First-principles data

We ran PBE+U on Na2FeS2O8 (No. 15) and found that its cell volume per atom is 12.8 Å^3/atom.
We ran PBEsol on ZnGaAlO4 (No. 74) (+1% (001) biaxial strain) and found that its cell volume per atom is 10.0 Å^3/atom.
We ran PBEsol on CuGaSe2 (No. 31) and found that its cell volume per atom is 22.2 Å^3/atom. Measurements on CuGaSe2 (I-42d) find a volume of 21.76 Å³/atom (293 K, diffraction).
When ordered In0.75Ga0.25P (No. 115) (-0.8% (001) biaxial strain) is calculated with GFN1-xTB (tight binding), the cell volume per atom is 25.1 Å^3/atom.
We ran LDA on MgHgPBr (No. 160) and found that its cell volume per atom is 27.0 Å^3/atom.
We ran rVV10 on Pb2ZrSnO6 (No. 99) and found that its cell volume per atom is 14.7 Å^3/atom.
We ran PBE on tetragonal BaNi2As2 (I4/mmm) (at 1.5 GPa) and found that its cell volume per atom is 20.0 Å^3/atom.
We ran PBEsol on BaPb3 (R-3m) (-2.25% biaxial strain in the (0001) plane) and found that its cell volume per atom is 31.6 Å^3/atom.
When hexagonal Na3Sb (P63/mmc) is calculated with PBE+D3(BJ), the cell volume per atom is 27.9 Å^3/atom. Experiment gives it a volume of 29.48 Å³/atom (diffraction).
We ran PBE on wurtzite InP (No. 186) and found that its cell volume per atom is 26.4 Å^3/atom. When InP (F-43m) is measured, the volume is 25.41 Å³/atom (diffraction).
When ordered W0.75Mo0.25S2 (No. 25) is calculated with PBE+D3(BJ), the cell volume per atom is 17.4 Å^3/atom.
We ran PBE+D3(BJ) on PbCdI4 (No. 156) (+1.2% (0001) biaxial strain) and found that its cell volume per atom is 39.0 Å^3/atom.
We ran MACE-MPA-0 (machine-learned potential) on Al3PAs2 (I-4m2) and found that its cell volume per atom is 22.4 Å^3/atom.
When Ag3Cu2In (No. 187) is calculated with PET-OMat-S (machine-learned potential), the cell volume per atom is 17.0 Å^3/atom.
We ran r²SCAN on ScInGa2Se6 (No. 164) and found that its cell volume per atom is 24.9 Å^3/atom.
When ScAl2BAs4 (P3m1) is calculated with PBE, the cell volume per atom is 22.3 Å^3/atom.
We ran PBEsol on HfZr2TiO8 (No. 3) and found that its cell volume per atom is 13.4 Å^3/atom.
When ordered ZnS0.5Te0.5 (No. 156) is calculated with LDA, the cell volume per atom is 22.8 Å^3/atom.
We ran LDA on SnSiC2 (P-6m2) and found that its cell volume per atom is 16.2 Å^3/atom.
When rutile SnO2 (No. 136) is calculated with PBEsol, the cell volume per atom is 12.2 Å^3/atom. Experiment gives it a volume of 11.92 Å³/atom (diffraction).
We ran PBEsol+D3(BJ) on CaI2 (No. 58) and found that its cell volume per atom is 37.6 Å^3/atom.
We ran PBE+D3(BJ) on AgGaSeTe (No. 187) and found that its cell volume per atom is 25.8 Å^3/atom.
We ran SevenNet-l3i5 (machine-learned potential) on Cu2InAlO4 (P-3m1) and found that its cell volume per atom is 12.1 Å^3/atom.
When anti-CdI2-type Ti2O is calculated with LAK, the cell volume per atom is 12.5 Å^3/atom.
When BaSnGe3O9 (No. 188) (under 16 GPa) is calculated with PET-MAD-S 1.6 (machine-learned potential), the cell volume per atom is 13.6 Å^3/atom. In experiments on BaSnGe3O9 (P-6c2) at ambient pressure, the volume is 15.04 Å³/atom (diffraction).
We ran r2SCAN+D3(BJ) on AgScO2 (No. 123) and found that its cell volume per atom is 13.9 Å^3/atom.
When MnVSi2 (No. 4) is calculated with MACE-MPA-0 (machine-learned potential), the cell volume per atom is 12.5 Å^3/atom.
When TiBr2 (No. 225) is calculated with PBEsol, the cell volume per atom is 23.1 Å^3/atom.
When GaAlB2N4 (No. 38) (uniaxial [100] strain of -1%) is calculated with SevenNet-l3i5+D3(BJ) (machine-learned potential), the cell volume per atom is 8.2 Å^3/atom.
We ran PBE on Ag2CuBi (P3m1) and found that its cell volume per atom is 20.6 Å^3/atom.
When HfNbB4 (P6/mmm) is calculated with LDA, the cell volume per atom is 9.2 Å^3/atom.
When GeBi2Te4 (No. 160) is calculated with LDA, the cell volume per atom is 31.0 Å^3/atom. Experiment gives GeBi2Te4 (R-3m) a volume of 29.61 Å³/atom (diffraction).